[optB88-vdW] trigonal Mg2Pd3Sn in P-3m1: E_form = -0.71 eV per atom
[PET-OMAD-S (machine-learned potential)] rhombohedral ordered SnS0.4Se0.6 in R-3m: E_form = -0.45 eV per atom
[GGA-PBEsol] orthorhombic GaRe5 in Cmmm, on the lattice of Mn5Ga: electronic DOS in a window of about ±0.2 eV centered on the Fermi energy = 0.597 states/eV per atom
[HSE] cubic MnNi3S4 in P-43m, -0.75% biaxial strain in the (110) plane: theoretical energy band gap = 0.00 eV
[PET-OMat-S (machine-learned potential)] cubic AsCu3S4 in P-43m, -2% uniaxial strain along [110] (remark: without LO-TO splitting): ω_max(Γ) = 312 cm⁻¹
[r²SCAN] TiVNi6 in Cmmm: D_calc = 8.399 g/cm^3, mean nearest-neighbour distance = 2.469 Å, unit-cell parameter a = 4.978 Å, b-axis length = 7.187 Å, lattice constant c = 4.985 Å, mean V-site bond distance (CN = 12) = 2.500 Å
[r²SCAN] orthorhombic Nb2PdSi2 in Immm, -0.75% uniaxial strain along [100]: average volume per atom = 15.2 Å^3/atom
[r2SCAN+D3(BJ)-ATM] tetragonal Al7MgSr2 in P-4m2, on the lattice of MgLa2Al7 (remark: doubtful): electronic DOS in a window of about ±0.2 eV centered on the Fermi energy = 0.223 states/eV per atom
[GGA-PBEsol] RbK2AgO2 in I4/mmm: long-wavelength index of refraction (isotropic average) = 1.872
[GGA-PBEsol] Cu6SnWSe4S4 in Imm2: average volume per atom = 20.5 Å^3/atom
[r²SCAN] monoclinic AsGaIn3P3 in Pm, -0.75% biaxial strain in the (001) plane (remark: without LO-TO splitting): ω_max(Γ) = 351 cm⁻¹
[DFT-LDA] monoclinic monocalcium aluminate (CaAl2O4) in P2_1/m: average volume per atom = 10.0 Å^3/atom [observed: CaAl2O4 (P21/c): volume = 12.73 Å³/atom (diffraction)]
[PET-OMAD-S (machine-learned potential)] rhombohedral CaGaPdZn in R3m: average volume per atom = 20.1 Å^3/atom
[r²SCAN] trigonal CeCo2MgP2 in P-3m1: average volume per atom = 14.8 Å^3/atom
[r²SCAN] monoclinic InNa5O4 in C2/m: D_calc = 3.169 g/cm^3, mean nearest-neighbour distance = 2.211 Å, unit-cell parameter a = 5.495 Å, b-axis length = 10.72 Å, lattice constant c = 5.451 Å, β angle of the conventional unit cell = 106.5 degrees
[r²SCAN] rhombohedral Cs4P2Zn in R-3m, +1.6% biaxial strain in the (0001) plane: static dielectric constant ε_0 = 9.2